Computed values

formula; symmetry; theory; remark; result; measured
hexagonal MnLaLiTe3; P6_322, hexagonal; DFT (r2SCAN); -; "largest atom-resolved magnetic moment 4.51 μB; saturation magnetic polarisation Js 0.00 T; min(E_non-FM) − EFM -33 meV per magnetic atom"; -
tetragonal MnCoRb2O4; I-4, tetragonal; DFT (r2SCAN); -; "largest atom-resolved magnetic moment 2.87 μB; saturation magnetic polarisation Js 0.00 T; unsigned degree of spin polarisation at EF 100 %; min(E_non-FM) − EFM -297 meV per magnetic atom"; -
YCo3Ga2; P6/mmm; DFT (r2SCAN); -; "largest atom-resolved magnetic moment 1.86 μB; saturation magnetic polarisation Js 0.00 T; unsigned degree of spin polarisation at EF 0.0 %; min(E_non-FM) − EFM -12 meV per magnetic atom"; -
orthorhombic Cr2S2Cl; Pnma, orthorhombic; DFT (r2SCAN); -; "largest atom-resolved magnetic moment 3.27 μB; saturation magnetic polarisation Js 0.87 T; unsigned degree of spin polarisation at EF 100 %; min(E_non-FM) − EFM 7 meV per magnetic atom"; -
YCrO4; I41/amd; PBE+U; -; "largest atom-resolved magnetic moment 0.81 μB; saturation magnetic polarisation Js 0.14 T; min(E_non-FM) − EFM 4 meV per magnetic atom"; -
hexagonal Fe3Lu2Si; P6_3/mmc, hexagonal; DFT-PBE; -; "largest atom-resolved magnetic moment 1.82 μB; saturation magnetic polarisation Js 0.00 T; unsigned degree of spin polarisation at EF 0.0 %; min(E_non-FM) − EFM -26 meV per magnetic atom"; -
rhombohedral NiCuNaF6; R3, rhombohedral; hybrid DFT (HSE06); -; "largest atom-resolved magnetic moment 1.69 μB; saturation magnetic polarisation Js 0.00 T"; -
Fe3TiO6; P1; r2SCAN+U; -; "largest atom-resolved magnetic moment 3.88 μB; saturation magnetic polarisation Js 0.45 T; min(E_non-FM) − EFM -120.2 meV per magnetic atom"; -
cubic WCrBa2O6; Fm-3m, cubic; DFT (r2SCAN); -; "largest atom-resolved magnetic moment 2.21 μB; saturation magnetic polarisation Js 0.18 T; unsigned degree of spin polarisation at EF 100 %; min(E_non-FM) − EFM 196.5 meV per magnetic atom"; -
Rb2V5O10; P1; r2SCAN+U; the magnetic order is undecided; "largest atom-resolved magnetic moment 1.38 μB; saturation magnetic polarisation Js 0.32 T; min(E_non-FM) − EFM 0.0 meV per magnetic atom"; -
MnIrSi; P-62m; DFT (r2SCAN); -; "largest atom-resolved magnetic moment 3.78 μB; saturation magnetic polarisation Js 1.09 T; unsigned degree of spin polarisation at EF 38 %; min(E_non-FM) − EFM 74 meV per magnetic atom"; MnIrSi (Pnma): ordered moment 3.8 μB (for Mn, non-collinear cycloidal magnetic structure, neutron scattering)
brown-phase CuLa2BaO5; -; DFT (r2SCAN); the magnetic order is undecided; "largest atom-resolved magnetic moment 0.61 μB; saturation magnetic polarisation Js 0.08 T; min(E_non-FM) − EFM 0.0 meV per magnetic atom"; saturation moment per atom 0.95 μB (La 422-phase, tetragonal P4/mbm, per Cu atom)
EuBi3O4Br4; P4mm; r2SCAN+rVV10; the magnetic order is undecided; "largest atom-resolved magnetic moment 6.04 μB; saturation magnetic polarisation Js 0.28 T; unsigned degree of spin polarisation at EF 94 %; min(E_non-FM) − EFM 0.0 meV per magnetic atom"; -
monoclinic Fe5O8H3; Cm, monoclinic; DFT (r2SCAN); -; "largest atom-resolved magnetic moment 3.70 μB; saturation magnetic polarisation Js 1.00 T; unsigned degree of spin polarisation at EF 100 %; min(E_non-FM) − EFM -145 meV per magnetic atom"; -
orthorhombic TiLaO3; Imma, orthorhombic; DFT (r2SCAN); -; "largest atom-resolved magnetic moment 0.62 μB; saturation magnetic polarisation Js 0.19 T; unsigned degree of spin polarisation at EF 97 %; min(E_non-FM) − EFM 7 meV per magnetic atom"; "TiLaO3 (orthorhombic, Pnma): ordered moment 0.46 μB (for Ti); TiLaO3 (phase not stated): saturation moment per atom 0.0014 μB (polycrystal, 4.2 K, weak ferromagnet, approximate value)"
monoclinic Co2Mn2As3S; Pm, monoclinic; DFT-PBE; -; "largest atom-resolved magnetic moment 1.64 μB; saturation magnetic polarisation Js 0.00 T; unsigned degree of spin polarisation at EF 12 %; min(E_non-FM) − EFM -32 meV per magnetic atom"; -
orthorhombic AuRhC2N2; Cmmm, orthorhombic; DFT (r2SCAN); the magnetic order is undecided; "largest atom-resolved magnetic moment 0.27 μB; saturation magnetic polarisation Js 0.00 T; unsigned degree of spin polarisation at EF 0.0 %; min(E_non-FM) − EFM -1 meV per magnetic atom"; -
K2Ag(SeO4)2; C2/m; DFT (r2SCAN); -; "largest atom-resolved magnetic moment 0.45 μB; saturation magnetic polarisation Js 0.00 T; min(E_non-FM) − EFM -34 meV per magnetic atom"; -
tetragonal YbOCl; P4/nmm, tetragonal; DFT (r2SCAN); -; "largest atom-resolved magnetic moment 0.90 μB; saturation magnetic polarisation Js 0.00 T; min(E_non-FM) − EFM -1 meV per magnetic atom"; YbOCl (layered trigonal R-3m): saturation moment per atom 0.5667 μB (single crystal, in a saturating field, in the basal plane, 1.8 K, vibrating sample magnetometry)
orthorhombic Co4CsS4; Cmmm, orthorhombic; DFT (r2SCAN); -; "largest atom-resolved magnetic moment 1.97 μB; saturation magnetic polarisation Js 0.28 T; unsigned degree of spin polarisation at EF 100 %; min(E_non-FM) − EFM -58 meV per magnetic atom"; -
Li2FeCrO4; C2/c; DFT-PBE; -; "largest atom-resolved magnetic moment 3.65 μB; saturation magnetic polarisation Js 0.00 T; min(E_non-FM) − EFM -91 meV per magnetic atom"; -
trigonal GaCeSi2; P-3m1, trigonal; DFT (r2SCAN); -; "largest atom-resolved magnetic moment 0.88 μB; saturation magnetic polarisation Js 0.14 T; unsigned degree of spin polarisation at EF 48 %"; -
tetragonal InCo2CuTe4; I-42m, tetragonal; DFT (r2SCAN); -; "largest atom-resolved magnetic moment 2.22 μB; saturation magnetic polarisation Js 0.00 T; min(E_non-FM) − EFM -158 meV per magnetic atom"; -
hexagonal Ni5Zr; P6/mmm, hexagonal; DFT (r2SCAN); -; "largest atom-resolved magnetic moment 0.43 μB; saturation magnetic polarisation Js 0.24 T; unsigned degree of spin polarisation at EF 49 %; min(E_non-FM) − EFM 16.6 meV per magnetic atom"; -